## TiAl3-type Pd3In (space group I4/mmm)
r2SCAN meta-GGA results
a-axis lattice constant: 4.124 Å
unit cell dimension c: 7.522 Å
density: 11.27 g/cm3
mean distance to the closest neighbouring atom: 2.791 Å
minimum first-shell coordination distance d_min of In: 2.791 Å
longest In–X distance (X = first-shell neighbor): 2.916 Å
lab value: a = 4.1, c = 7.476 Å

## Cu3TiS2Te2 (space group Cmm2)
PET-OMAD-S (machine-learned potential) results
lowest optical-branch frequency at the BZ center (negative for an imaginary mode): 61.20 cm^-1

## PbSnTe2 (space group R3m), +2.4% [1-100] uniaxial strain, lateral dimensions fixed
CHGNet 0.3.0 (machine-learned potential) results
remark: without LO-TO splitting
highest optical phonon frequency at Γ: 101 cm^-1
lab value: unstrained Pb0.5Sn0.5Te (alloy, cubic rocksalt, Fm-3m): highest zone-centre phonon = 41.13 cm⁻¹ (300 K, inelastic neutron scattering)

## MgZnSSe (space group R3m), -1.5% equibiaxial strain in (10-10)
CHGNet 0.3.0 (machine-learned potential) results
volume per atom: 23 Å³ per atom

## LiInSe2 (space group I41/amd)
DFT (PBEsol) results
formation energy per atom: -0.8 eV/atom

## AlBP2 (space group P-4m2), under uniaxial strain of -0.5% in the [110] direction
DFT (PBEsol) results
strain energy: 0.174 meV per atom
σ_uniaxial (tensile > 0): -0.620 GPa

## CaCdSi (space group P6_3/mmc)
r2SCAN meta-GGA results
remark: without LO-TO splitting
highest optical phonon frequency at Γ: 295 cm^-1

## Rb3WO3F3 (space group R3)
HSE06 hybrid DFT results
theoretical band gap Eg: 6.2 eV

## CoPt3Al4 (space group R3), at 1.5 GPa
r2SCAN+rVV10 results
volume per atom: 14 Å³ per atom

## HfIn3N4 (space group Pm-3m), -0.8% equibiaxial strain in (110)
r2SCAN meta-GGA results
theoretical band gap Eg: 0.0 eV

## magnesium cyanamide (space group P6_3/mmc)
HSE06 hybrid DFT results
theoretical lowest direct band-gap energy E_dir: 5.394 eV

## Cs2HgGeCl6 (space group Fm-3m)
r2SCAN meta-GGA results
theoretical lowest direct band-gap energy E_dir: 1.651 eV